First-principles data

Q: What does MS2 give for M'-YTaO4 (P2/c)?
A: The hole mass (harmonic mean over directions) is 2.091 m_e.

Task: estimate the PET-OMat-S (machine-learned potential) result for CsTi₂P₂ (I4/mmm, no. 139).
Answer: formation energy -0.8 eV per atom

Q: What does PET-OMAD-S (machine-learned potential) give for IrSi₂ (Fm3̄m, no. 225) (under uniaxial strain of +2.4% in the [001] direction)?
A: The volume is 15 Å³ per atom.

Task: estimate the DFT (PBEsol) result for rutile VO2 (P42/mnm).
Answer: lattice constant a 4.540 Å, lattice constant c 2.807 Å, density 4.762 g/cm³, mean distance to the nearest neighbour 1.907 Å, shortest distance from V to its first shell of neighbours 1.907 Å and longest distance from V to its first shell of neighbours 1.919 Å
Experimentally, it has a = 4.517, c = 2.872 Å (diffraction) and a density of 4.67 g/cm³ (rutile).